DFT results

cubic Sc4NO3 in Pm-3m by PBEsol (remark: without LO-TO splitting) -> top optical phonon 498 cm-1
trigonal Ti6O in P-31m, under uniaxial strain of +3.6% in the [0001] direction by GFN1-xTB (tight binding) -> volume 16.0 Å³/atom; vs lab value: unstrained Ti6O (P-31m): volume = 15.43 Å³/atom (diffraction)
tetragonal Pd2V3 in I4/mmm by LDA -> volume 13.3 Å³/atom
monoclinic Ti2Nb2CN3 in P2/m by r2SCAN -> phonon-limited resistivity at 300 K 39.0 μΩ cm
orthorhombic TlKSeS in Ima2, uniaxially strained by +2.25% along [010], zero transverse strain by MS-PBEl -> energy relative to the unstrained cell 1.094 meV/atom, uniaxial stress, positive in tension 0.573 GPa
monoclinic Zn2F3I in Cm by HSE06+D3 -> volume 23.8 Å³/atom
orthorhombic In2RuFeSc2 in Amm2, under uniaxial strain of +2.4% in the [100] direction by HSE06 -> theoretical smallest direct gap 0.856 eV, energy relative to the unstrained cell 5.705 meV/atom, uniaxial stress, positive in tension 4.276 GPa
MoSnS2Se2 in Pm by rev-vdW-DF2 -> energy of formation -0.44 eV/atom
ScInY2N4 in Cm by r2SCAN -> mean distance from the Y site to its 6 nearest neighbours 2.394 Å
trigonal PbSrS2O8 in P-3m1 by MACE-MPA-0 (machine-learned potential) -> lowest optical phonon at the zone centre (negative if imaginary) -81.69 cm⁻¹
hexagonal GaIn2YO6 in P-6m2 by CAM-B3LYP -> theoretical smallest direct gap 6.378 eV
orthorhombic CaO2 in Immm by optB88-vdW (remark: without LO-TO splitting) -> top optical phonon 837 cm-1
orthorhombic Zn2La7Ca in Amm2 by r2SCAN -> mean distance from La to its 12 nearest neighbours 3.673 Å
W4Si3Ge5 in Imm2 by r2SCAN -> density of states within about 0.4 eV of the Fermi level 0.172 states/eV per atom, highest zone-centre vibration of the computed cell 367.5 cm⁻¹, energy of mixing from WSi2 and WGe2 in the I4/mmm structure 25.29 meV/atom
tetragonal Pb2SrBaO6 in I-42m by HSE06 (remark: doubtful: the cell and its end members may not have kept one structure) -> energy of mixing from BaPbO3 and SrPbO3 in the I4/mcm structure 2.158 meV/atom
YPd2B2C in I4/mmm by MS2 -> density of states within about 0.2 eV of the Fermi level 0.430 states/eV per atom
tetragonal MgSr2BN3 in P4/mmm by PBEsol -> bulk modulus 79 GPa
trigonal VTaZr2N4 in P3m1 by MS-B86bl -> energy of formation -1.18 eV/atom
orthorhombic Zn3Hg2S2Te3 in Imm2, under uniaxial strain of -1% in the [100] direction by r2SCAN (remark: without LO-TO splitting) -> top optical phonon 273 cm-1
trigonal Mo2Ti3Nb4 in P-3m1 by MACE-MPA-0 (machine-learned potential) -> lowest optical phonon at the zone centre (negative if imaginary) 89.06 cm⁻¹
rhombohedral WS2, applied [11-20]–[0001] shear of +4.5% by r2SCAN+D3(BJ) -> lowest optical phonon at the zone centre (negative if imaginary) 298.4 cm⁻¹
cubic RhHfLiSi in F-43m by PBEsol -> shear modulus (Hill average) 81.00 GPa, Young's modulus (Hill average) 208.6 GPa, elastic constant C11 231.5 GPa, elastic constant C12 130.2 GPa, elastic constant C44 111.0 GPa
rhombohedral Be5STe4 in R3m, -1% (10-10) biaxial strain by HSEsol -> theoretical band gap 2.20 eV
monoclinic SnSi3 in Cm, -1.5% (001) biaxial strain by r2SCAN -> lowest optical phonon at the zone centre (negative if imaginary) 57.54 cm⁻¹